NiCu₂ (space group I4/mmm) (uniaxial strain ε = -0.8% along [110]) was studied in DFT-r2SCAN, where its electronic density of states near the Fermi level (within about 0.2 eV) equals 0.595 states/eV per atom, its mean Fermi velocity ⟨vF⟩ equals 4.988 10⁵ m/s, its elastic strain energy equals 0.172 meV/atom and its axial stress under uniaxial loading (tensile positive) equals -0.728 GPa. Ga2AlN2P (space group P3m1) (+1% biaxial strain in the (11-20) plane) was studied in DFT-r2SCAN (remark: doubtful), where its electron-phonon resistivity at 300 K equals 33.5 micro-ohm cm. YLi₅F₈ (space group I4̄m2) was studied in SevenNet-l3i5 (machine-learned potential), where its lowest zone-centre optic mode frequency (negative when imaginary) equals 55.13 1/cm. Within DFT-r2SCAN, In₃VNi₂Se₆ (space group P6̄2m) is found to have an atomic volume of 22.1 Å^3/atom. ScAg₃As₂O₈ (space group C2/m) was studied in TASK, where its CBM effective mass equals 0.43 m_e. Within rev-vdW-DF2, Ti₂As₃S (space group P4mm) (remark: doubtful) is found to have an electronic density of states near the Fermi level (within about 0.2 eV) of 0.339 states/eV per atom. α-Si₃N₄ was studied in DFT-r2SCAN, where its atomic volume equals 10.4 Å^3/atom. Experiment gives it a volume of 10.49 Å³/atom (diffraction). Within DFT-HSE06, MgTiCuZn (space group F-43m) is found to have an electronic density of states near the Fermi level (within about 0.2 eV) of 0.416 states/eV per atom and a mean Fermi velocity ⟨vF⟩ of 5.524 10⁵ m/s. SrAlGaB2O7 (space group R3) (+3% biaxial strain in the (0001) plane) was studied in MACE-MPA-0 (machine-learned potential), where its lowest zone-centre optic mode frequency (negative when imaginary) equals 47.13 1/cm. Within HSE12s, Hf₂AgNi (space group Amm2) is found to have a calculated energy band gap of 0.00 eV. Au₂HPS₄ (space group P1) (ε_biax = +1% in the (001) plane) was studied in DFT-PBEsol (remark: without LO-TO splitting), where its highest-frequency Γ mode without LO–TO splitting equals 2470 1/cm. Within r²SCAN+SOC, Pd₁₀ZnIn (space group C2/m) (remark: doubtful: it includes the strain energy of another functional's geometry) is found to have a formation enthalpy of -0.30 eV per atom.